When a (0001)-oriented Nb4V2Mo3 surface (P-3m1, No. 164) (16.3 Å thick film) is calculated with hybrid DFT (HSE06), the calculated band gap is 0.00 eV. When the (100) surface of HfCoSi (I4/mmm) (9.2 Å film) is calculated with DFT (PBEsol), the calculated band gap is 0.00 eV. When a (110)-oriented Sc3Zn2Ga surface (P4/mmm, No. 123) (7.0 Å thick film) is calculated with hybrid DFT (HSE06), the calculated band gap is 0.00 eV. When TiW3 (Immm, No. 71) is calculated with DFT (r2SCAN), the calculated band gap is 0.00 eV. When the (100) surface of TaRuCo2 (I4/mmm) (9.2 Å film) is calculated with HISS, the calculated band gap is 0.00 eV. We ran GW (G0W0@r2SCAN) on a (11-20)-oriented LiN3 surface (R-3m, No. 166) (9.7 Å thick film) (remark: doubtful) and found that its calculated band gap is 7.71 eV. We ran DFT (r2SCAN) on a (11-20)-oriented RhPtCu2 surface (R3m, No. 160) (4.0 Å thick film) and found that its calculated band gap is 0.00 eV. When a (100)-oriented Mg2Cd3Te5 surface (Imm2, No. 44) (9.2 Å thick film) is calculated with HISS, the calculated band gap is 2.98 eV. Experiment gives Cd0.6Mg0.4Te (alloy, F-43m) a band gap of 2.35 eV (film, 5 K). We ran HSE03 on the (110) surface of Au2Al (Fm-3m) (12.7 Å film) and found that its calculated band gap is 0.00 eV. In experiments on bulk Au2Al (phase not stated), the band gap is 0 eV (metallic, no gap). When the (001) surface of HfGe (Fm-3m) (21.5 Å film) is calculated with hybrid DFT (HSE06), the calculated band gap is 0.00 eV. When bulk HfGe (Pnma) is measured, the band gap is 0 eV (metallic, no gap). When the (001) surface of YCo4Sn6 (I-42m) (9.3 Å film) is calculated with DFT (LDA), the calculated band gap is 0.00 eV. When Pb2CdS2Se (P1, No. 1) is calculated with hybrid DFT (HSE06), the calculated band gap is 1.52 eV.